With r2SCAN meta-GGA, we obtain for the neutral point defect v$_\text{Al}$ (site 3 of 3) in Al$_2$O$_3$ (R-3, rhombohedral) (40-atom supercell) a calculated widest gap in the density of states around E$_F$ of 5.892 eV and a calculated highest occupied to lowest unoccupied eigenvalue gap of 0.353 eV. When undoped Al2O3 (α, R-3c) is measured, the band gap is 8.7 eV (single crystal).

With DFT (PBEsol), we obtain for Ba$_2$Pb$_2$Hf$_2$ZrTiO$_{12}$ (Fmmm, orthorhombic) an average nearest-neighbor distance around Ti (CN = 6) of 1.991 Å.

Calculations on the (100) surface of GaAl2N2As (P21) (10.3 Å film) with PBE+D3(BJ) yield an E$_{vac}$ − E$_{CBM}$ of 3.8 eV.

Calculations on the neutral point defect v$_\text{P}$ in ordered GaAs$_{0.75}$P$_{0.25}$ (P-43m, cubic) (32-atom supercell) with PBEsol+D3 (remark: doubtful) yield a net spin magnetisation per cell of 0.327 Bohr magnetons and a largest on-site spin moment of 0.029 Bohr magnetons.

Calculations on Pb$_3$Cd$_3$Se$_2$STe$_3$ (Cm, monoclinic) with DFT (PBE) yield a volume of 29 Å³ per atom.

With optB88-vdW, we obtain for the neutral point defect v$_\text{Sb}$ (next to 1 Al and 3 Ga) in ordered Ga$_{0.5}$Al$_{0.5}$Sb (R3m, rhombohedral) (28-atom supercell) a calculated widest gap in the density of states around E$_F$ of 0.416 eV and a calculated highest occupied to lowest unoccupied eigenvalue gap of 0.000 eV.

With DFT-LDA, we obtain for the (100) facet of B27 TiSi (16.3 Å thick film) (remark: doubtful: it includes the strain energy of another functional's geometry) a surface energy per unit area of 2.6 J/m².

With B3LYP, we obtain for magnesiochromite (MgCr$_2$O$_4$) (remark: not the ground state) a calculated widest gap in the density of states around E$_F$ of 4.098 eV, a calculated highest occupied to lowest unoccupied eigenvalue gap of 4.098 eV and a largest on-site spin moment of 2.886 Bohr magnetons. Experimentally, it has an ordered moment of 2.2 μB (spinel, for Cr). Experimentally, MgCr2O4 (Fd-3m) has a band gap of 2.98 eV (nanostructure).

Calculations on AgPbSn (Fmmm, orthorhombic) with DFT (PBEsol) yield a volume of 24 Å³ per atom.

Calculations on the (010) facet of beta-WP$_2$ (11.2 Å thick film) with DFT (PBE) yield an E$_{vac}$ − E$_F$ of 4.9 eV.

Calculations on Ga substituting for Zn in HgZnTe2 (R3m) (1 in 7) with PBEsol+D3 (remark: doubtful: it includes the strain energy of another functional's geometry) yield an energy of substitution of 0.8 eV.

With mBJ, we obtain for Li$_2$TaNbO$_6$ (R3, rhombohedral) a calculated widest gap in the density of states around E$_F$ of 4.378 eV and a calculated highest occupied to lowest unoccupied eigenvalue gap of 4.378 eV.